Compound, Symmetry, System, expt., Theory, Calculated band gap E_g [eV]
Cu3Au-type MnPt₃(1 1 1), -, 6.8 Å film, -, DFT-r2SCAN, 0.00
ferroelectric LiTaO3, R3c, "(11-20) surface, 7.7 Å film", bulk LiTaO3 (R3c): band gap = 4.7 eV, DFT-PBEsol, 3.05
W₃MoSe₆Te₂, "Pm, monoclinic", -, -, HSE06@PBE, 1.21
ordered Cs₀.₂K₀.₈(0 1 0), "C2/m, monoclinic", 11.0 Å film, -, WC, 0.00
CsCl-type LiAg(1 1 0), "Pm3̄m, cubic", 8.8 Å film, -, DFT-PBEsol, 0.00
Pb₃SnO₄, "Pmm2, orthorhombic", -, -, HSE06@PBE, 1.49
MgCdZn2S4, Cm, -, -, DFT-HSE06, 3.15
ordered Si₀.₂₅Ge₀.₇₅C, "P4̄3m, cubic", -, -, DFT (LDA), 1.86
ordered GeS₀.₅Se₀.₅, "Pmc2₁, orthorhombic", -, "GeS0.5Se0.5 (alloy, Pnma): band gap = 1.28 eV (optical absorption)", HSE06@PBE, 1.35
CdTe, -, -, band gap = 1.44 eV (298 K), HSE06@PBE, 1.47
ordered MoS₀.₇₅Te₁.₂₅, "Pm, monoclinic", "two-dimensional (2D) nanosheet, 1 layer", -, DFT (LDA), 0.00
CdSe, -, "thin film exposing the (110) face, about 9 Å thick", -, WC, 1.34
Zn₃SiGe₂S₉, -, two-dimensional (2D) nanosheet, -, DFT (LDA), 0.00
Sb2STe2, R3m, "sheet, 1 layer", -, DFT-HSE06, 1.18
Al₅AsSbP₃, "Pm, monoclinic", -, -, PBE0, 2.07
Sb₂Se₃, -, two-dimensional (2D) nanosheet, -, DFT-r2SCAN, 0.79
In₄SbAsP₂, "P4̄2m, tetragonal", -, -, DFT-HSE06, 0.16
CaAgCoAs₂(1 0 0), "I4̄m2, tetragonal", 6.2 Å film, -, DFT-PBEsol, 0.00
tetragonal FeTe, -, "two-dimensional (2D) nanosheet, 3 layers", -, PBE+D3(BJ), 0.00
HfSSe, Cm, -, -, rev-vdW-DF2, 0.51
zinc-blende Si₀.₅Ge₀.₅(1 1 0), -, "11.9 Å film, hydrogen-capped", "Si0.5Ge0.5 (alloy, amorphous): optical gap = 1.45 eV (film, hydrogenated a-Si,Ge:H, about 50 at.% Ge, glow discharge, Tauc plot)", DFT-HSE06, 1.65
GaAlO₃, "R3c, rhombohedral", -, "GaAlO3 (alloy, R-3c): band gap = 6.45 eV (film, XPS energy-loss onset)", HSE06@PBE, 5.68
MgCdSSe, "P3m1, trigonal", -, -, DFT-PBE, 1.73
TiGaCl₆, "R3, rhombohedral", -, -, DFT-HSE06, 2.10
ordered Mg₀.₇₅Zn₀.₂₅S(1 1 0), "P4/mmm, tetragonal", 7.6 Å film, -, RPBE, 1.62
AlAs, -, -, band gap = 2.17 eV (298 K), PBE0, 2.95
GaAl₂NAs₂(1 0 0), "Imm2, orthorhombic", 3.8 Å film, -, DFT (LDA), 2.13
ThCu₂Ge₂, -, "thin film exposing the (100) face, about 8 Å thick (on the ordered crystal's own axes), with Au for the outermost Cu", -, r²SCAN+SOC, 0.00
In₃GaAlSb₅, "R3m, rhombohedral", -, -, DFT-PBE, 0.00
NiCu₂(1 1 0), "Fm3̄m, cubic", 11.3 Å film, -, r²SCAN+rVV10, 0.00
cubic K₂AgSbCl₆, -, -, -, DFT-r2SCAN, 1.58
AgNO₂, "Imm2, orthorhombic", "two-dimensional (2D) nanosheet, 2 layers", -, r²SCAN+D4, 1.28